Computed values

Crystal; Symmetry; Case; Method; Remark; Result; measured
Ba₂CaSb₂; #164; -; HSE06 hybrid DFT; -; calculated band gap 0.8 eV; -
RbFeI₃; #194; AFM ↑↓↑↓; DFT-LDA; -; net magnetic moment 0.0 μB/atom; -
KMgBiBr6; P312; at 3 GPa; SCAN0; -; calculated band gap 5.1 eV; -
MnFe₃PtNi; #25; -; PET-OMat-S (machine-learned potential); -; "shear modulus (Hill average) 108.1 GPa; Young's modulus (Hill average) 253.3 GPa; Poisson's ratio (Hill average) 0.171; longitudinal speed of sound in a polycrystal 4.909 km/s; transverse speed of sound in a polycrystal 3.092 km/s; elastic Debye temperature 446.9 K"; -
C₁₆H₁₀ZnN₄S₄; #5; -; r2SCAN+D3(BJ); -; mean electron effective mass 2.90 m_e; -
NaRuFeP2; C2; -; PET-OMat-S (machine-learned potential); -; bulk modulus 96 GPa; -
ilmenite-type calcium tin oxide; -; -; rigid-ion Morse (force field); -; volume 13 Å³/atom; volume 13.29 Å³/atom (diffraction)
ThZrTiO₆; #8; [100] axis strained uniaxially by +1.6%; DFT (PBEsol); doubtful: two programs disagree under PBEsol; mean electron effective mass 3.47 m_e; -
Au₅Ni₂; #139; pressure: 2 GPa; DFT (PBEsol); -; "density of states within about 0.2 eV of the Fermi level 0.687 states/eV per atom; spin polarisation near the Fermi level -45.45 %"; -
ordered Hf₀.₈Zr₀.₂S₁.₂Se₀.₈; #156; pressure: 1 GPa; vdW-DF; -; calculated smallest direct gap 1.261 eV; -
AlB2-type molybdenum diboride; -; +1% axial strain along [1-100] at fixed cross-section; HSE06 hybrid DFT; -; "density of states within about 0.2 eV of the Fermi level 0.399 states/eV per atom; mean Fermi velocity 7.751 10⁵ m/s; energy relative to the unstrained cell 1.744 meV/atom; uniaxial stress, positive in tension 6.297 GPa"; -
CaZrN₂; #123; ordered P2/m structure with 67% unlike-atom pairs; r2SCAN+SOC; -; density of states within about 0.4 eV of the Fermi level 0.140 states/eV per atom; -